Experimentally, PbS (Fm-3m) has an ionisation energy of 5 eV (photoemission threshold).
Q: What does PW91 give for the PbS(10-10) surface (P6_3mc, hexagonal) (7.1 Å slab)?
A: The E_vac − E_VBM is 5.1 eV.

Q: What does PBEsol give for Cs2Li2BrCl3 (P-4m2)?
A: The calculated E_gap is 4.6 eV.

Measurements on TiO2 (phase not stated) find an electron affinity of 4.1 eV.
Q: What does PBE give for the (001) surface of TiO2 (Pnma) (18.0 Å film)?
A: The electron affinity χ is 3.9 eV.

Task: estimate the r2SCAN result for the neutral hydrogen interstitial in w-BN (cell size N_atoms = 36).
Answer: net μ_spin per cell 1 μ_B and maximum local spin moment 0.368 μ_B

In the lab, MnCr2S4 (Fd-3m) shows an ordered moment of 4.7 μB (for Mn, at 4.2 K, by neutron diffraction).
Task: estimate the PBE result for MnCr2S4 (I41/amd).
Answer: maximum local spin moment 4.044 μ_B

Measurements on bulk HgSe (F-43m) find a band gap of 0.0 eV (zero-gap material).
Task: estimate the HSE06 result for the zinc-blende HgSe(110) surface (F-43m, cubic) (6.6 Å slab).
Answer: calculated E_gap 1.4 eV

Q: What does r2SCAN give for Al7Ni (C2/m, monoclinic)?
A: The density of states within about 0.4 eV of the Fermi energy is 0.345 states/eV per atom.

Task: estimate the LDA result for the (001) surface of Ta3Ge4Si2 (C2) (6.7 Å film) (remark: doubtful: it includes the strain energy of another functional's geometry).
Answer: specific surface energy 2.4 J/m2

Q: What does SCAN give for the (10-10) surface of WCu5 (P6322) (7.7 Å film) (remark: doubtful: it includes the strain energy of another functional's geometry)?
A: The specific surface energy is 2.3 J/m2.

Q: What does EAM (force field) give for the B2 FeCo(110) surface (5.9 Å slab)?
A: The specific surface energy is 1.8 J/m2.

Q: What does PBE give for a two-dimensional crystal of Ga2In2TeSe3 (remark: doubtful: it includes the strain energy of another functional's geometry)?
A: The E_f is -0.5 eV atom⁻¹.

Task: estimate the PBE result for the Zn4MgSeTe4(100) surface (Imm2, orthorhombic) (8.7 Å slab).
Answer: calculated E_gap 1.6 eV

Task: estimate the PET-MAD-S 1.6 (machine-learned potential) result for Si2SnC (P31m, trigonal).
Answer: C44 60.41 GPa, highest phonon frequency at q = 0 for the cell used in the calculation 828.5 cm-1, Voigt-Reuss-Hill Poisson ratio ν_VRH 0.242, aggregate compressional wave velocity V_P 6.731 km/s, transverse elastic wave velocity in the polycrystal 3.925 km/s and Debye temperature (elastic) 502.1 K

Task: estimate the HSE06@PBE result for the (11-20) surface of CdZnS2 (P3m1) (3.9 Å film).
Answer: electron affinity χ 3.3 eV

Task: estimate the LDA result for a neutral germanium-on-molybdenum antisite defect in MoGeSi (I4mm, tetragonal) (cell size N_atoms = 27).
Answer: avg. 1NN radial relaxation around the defect (+ outward, − inward) 0.063 Å and largest host-atom relaxation distance 0.075 Å

Q: What does PBEsol give for the L12 Co3Nb(111) surface (Pm-3m, cubic) (8.3 Å slab)?
A: The work function Φ is 5.0 eV.

Q: What does SevenNet-0 (machine-learned potential) give for Sn substituting for Al (11-fold site) in Pt2Al3 (P-3m1) (under -0.8% of biaxial strain in the (0001) plane, 1 in 27)?
A: The energy of substitution is 1.2 eV.

Task: estimate the r2SCAN result for SrBaOI2 (Ima2, orthorhombic) (remark: doubtful: it includes the strain energy of another functional's geometry).
Answer: mixing energy relative to Sr2OI2 and Ba2OI2 in the Ibam structure 8.631 meV atom⁻¹

Q: What does MACE-MPA-0 (machine-learned potential) give for bromine replacing oxygen (next to 2 Ta) in NbTaO5 (Pm, monoclinic) (1 in every 20 substituted) (remark: doubtful)?
A: The energy of substitution is 4.2 eV.

Task: estimate the PBE result for Y4Sc2InGaN8 (Cm) (remark: doubtful: it includes the strain energy of another functional's geometry).
Answer: E_f -1.2 eV atom⁻¹

Task: estimate the LDA result for the AlCuCoW(110) surface (P4mm, tetragonal) (5.9 Å slab) (remark: doubtful: it includes the strain energy of another functional's geometry).
Answer: specific surface energy 2.9 J/m2

Q: What does PBE give for the 2H-ZnS(10-10) surface (16.2 Å slab) (remark: doubtful: it includes the strain energy of another functional's geometry)?
A: The specific surface energy is 0.4 J/m2.

Q: What does r2SCAN+D3(BJ) give for the AlVLi2O4(100) surface (Pmmn, orthorhombic) (8.1 Å slab) (remark: doubtful: it includes the strain energy of another functional's geometry)?
A: The specific surface energy is 1.0 J/m2.

Task: estimate the optB86b-vdW result for μ-Fe7Ta6 (remark: doubtful: it includes the strain energy of another functional's geometry).
Answer: E_f -0.2 eV atom⁻¹